Computed values

When RuSn2 (Cmce) is calculated with r2SCAN, the bulk modulus is 111 GPa.
When Ti6AlMgN8 (Fm-3m, No. 225) is calculated with PBEsol, the bulk modulus is 279 GPa.
When Zn3MgSi4P8 (P-4, No. 81) is calculated with r2SCAN+rVV10, the bulk modulus is 92 GPa.
We ran r2SCAN+U on V3Ir2RhO12 (Imm2, No. 44) and found that its bulk modulus is 110 GPa.
We ran r2SCAN+rVV10 on Cd2GeSiAs4 (I-4) and found that its bulk modulus is 67 GPa.
When AlSbSiB3N3Te (P3) is calculated with r2SCAN+rVV10, the bulk modulus is 59 GPa.
When BiSn3Nb12 (Fm-3, No. 202) is calculated with r2SCAN, the bulk modulus is 170 GPa.
We ran r2SCAN on In3Mg2Ag3S8 (R-3m, No. 166) and found that its bulk modulus is 79 GPa.
When Ni6La6P16S (Cm, No. 8) is calculated with r2SCAN, the bulk modulus is 105 GPa.
We ran r2SCAN on BaFe2Se3 (Pmc21) and found that its bulk modulus is 36 GPa. When BaFe2Se3 (Pnma) is measured, the bulk modulus is 33 GPa (powder, synchrotron X-ray diffraction in a diamond anvil cell with helium).
When NbLi2N2 (P-3m1, No. 164) is calculated with r2SCAN+D4, the bulk modulus is 153 GPa.
We ran r2SCAN on Sc6BiSe5 (C2/m, No. 12) and found that its bulk modulus is 82 GPa.
When C54 TiGe2 (Fddd, No. 70) is calculated with PBEsol, the bulk modulus is 126 GPa.
When TlCu3In6SiTe13 (P1) is calculated with r2SCAN+rVV10, the bulk modulus is 27 GPa.
We ran r2SCAN on ScTeSe (P-1, No. 2) and found that its bulk modulus is 49 GPa.
We ran r2SCAN+rVV10 on Al2SbTe (P-3m1) and found that its bulk modulus is 32 GPa.